inverse perovskite Sc3InN, at 6 gigapascals by LDA → V/N 16.1 Å^3/atom; vs expt.: Sc3InN (Pm-3m) at ambient pressure: volume 17.60 Å³/atom (diffraction)
Zr3S2Te4 (P3m1) by r2SCAN+D3(BJ) → lattice constant a 3.872 Å, cell length c 19.47 Å, mass per unit volume 5.571 g cm⁻³, ⟨d_NN⟩ 2.752 Å
Co4 In1 Pt5 (P4/mmm, No. 123) by PBEsol → formation energy from the elements -0.07 eV/atom
Au2 O2 Sr1 (I4_1/amd, No. 141) by HSE06 → mass per unit volume 9.576 g cm⁻³, ⟨d_NN⟩ 2.113 Å, lattice constant a 5.905 Å, cell length c 10.22 Å, mean distance between the gold site and the 2 closest atoms 2.034 Å
Ir2NiCuAl4 (Amm2) by r²SCAN → V/N 13.0 Å^3/atom
Ag1 Au1 N2 O6 (P2, No. 3), at 8 gigapascals by r²SCAN → computed min. direct gap 1.280 eV
Fe1 O6 Sr2 Zn1 (Fm-3m, No. 225) by HSE06 → computed band gap 0.00 eV
UCo2Si2 (Fmmm), +2% biaxial strain in the (001) plane by r²SCAN → average DOS within approximately ±0.4 eV of the Fermi level 0.670 states/eV per atom, spin polarization ratio near the Fermi energy 11.48 %, largest local magnetic moment (spin contribution) 2.171 μB
Co7 Fe2 Pd3 (Cm, No. 8) by r²SCAN (remark: doubtful: it relaxed to a cell whose proportions differ from the given one's by over 8%) → formation energy from the elements -0.03 eV/atom
Hg1 Mg2 S2 Te1 (P3m1, No. 156), under uniaxial strain of -0.5% in the [0001] direction by LDA → ΔE vs. the undeformed cell 0.104 meV/atom, uniaxial stress (tension positive) -0.262 GPa
W2Ru5Cu (Amm2) by optB88-vdW → average DOS within approximately ±0.2 eV of the Fermi level 0.841 states/eV per atom
C4 O4 Sr1 (I4_1/amd, No. 141) by HSE06 → mass per unit volume 2.418 g cm⁻³, ⟨d_NN⟩ 1.386 Å, lattice constant a 7.278 Å, cell length c 10.35 Å, mean distance between the strontium site and the 4 closest atoms 2.532 Å; vs expt.: a = 7.21, c = 10.338 Å (SrADC type, tetragonal, 300 K, X-ray diffraction)